Simulation summary

Within HSE12, Se (C222₁) is found to have a me* of 0.68 m0.
Within HSE, W₂NbAl₅ intermetallic (I4/mmm) (on the lattice of Ti2NbAl5) is found to have a density of states within about 0.2 eV of the Fermi energy of 0.388 states/eV per atom.
Within PET-MAD-S 1.6 (machine-learned potential), Ge2BiSbSe6 (Cm) is found to have an E_form of -0.2 eV per atom.
barium cobalt carbide (Ba₃CoC₄) (C2/m) was studied in GGA-PBEsol, where its E_form equals 0.0 eV per atom.
hafnium indium germanide (Hf₂InGe) (P4/mmm) was studied in MS1, where its density of states within about 0.2 eV of the Fermi energy equals 0.368 states/eV per atom and its ⟨vF⟩ equals 5.855 10⁵ m/s.
Within SevenNet-0 (machine-learned potential), titanium ruthenium cobalt antimonide (Ti₂RuCoSb₂) (R3m) (remark: without LO-TO splitting) is found to have a maximum zone-center phonon frequency (no LO-TO splitting) of 183 cm⁻¹.
HfMo₂Se₂Te₄ (P3m1) was studied in r2SCAN+rVV10, where its E_form equals -0.6 eV per atom.
Within r²SCAN, MgLaPt₂Al₂ intermetallic (P3̄m1) is found to have an E_form of -1.0 eV per atom.
Within rev-vdW-DF2, TaMoS₂Te₂ (P3m1) is found to have a density of states within about 0.4 eV of the Fermi energy of 0.527 states/eV per atom.
Within DD-r2SCANH, HgCN2 (P21/c) (-1.5% biaxial strain in the (001) plane) is found to have a theoretical minimum direct band gap of 3.855 eV and a median optical transition energy E_med of 8.351 eV.
Within rev-vdW-DF2, VSCl (C2/m) is found to have a volume per atom of 18 Å3/atom.
Within r²SCAN, lead cadmium beryllium telluride (Pb₂CdBeTe₄) (P3m1) is found to have a volume per atom of 37 Å3/atom.
Within mBEEF, Hf₂OCl₅ (I4/mmm) (+2% biaxial strain in the (001) plane, other dimensions held) is found to have a density of states within about 0.2 eV of the Fermi energy of 0.360 states/eV per atom.
alpha-cristobalite SiO₂ was studied in GGA-PBEsol, where its lowest q = 0 optical phonon frequency ν_opt (minus sign if imaginary) equals 43.92 cm⁻¹, its ε∞ (isotropic average) equals 2.252, its direction-averaged n(0) equals 1.501 and its ne − no equals -0.004. In experiments on SiO2 (P41212), the electronic permittivity is 2.2 (along c), the refractive index is 1.49 (cristobalite, at 589 nm, average index) and the size of the birefringence is 0.003 (β-cristobalite (low), at 589 nm).
Sc₂Pt₂Al intermetallic (Immm) was studied in PET-OMat-S (machine-learned potential), where its lowest q = 0 optical phonon frequency ν_opt (minus sign if imaginary) equals 90.64 cm⁻¹.
Rh2O3(II)-type Fe2O3 (Pbcn) (-2.25% biaxial strain in the (100) plane, other dimensions held) was studied in GGA-PBEsol (remark: doubtful), where its energy relative to the unstrained structure equals 20.46 meV/atom and its mean biaxial stress (tension positive) equals -18.31 GPa.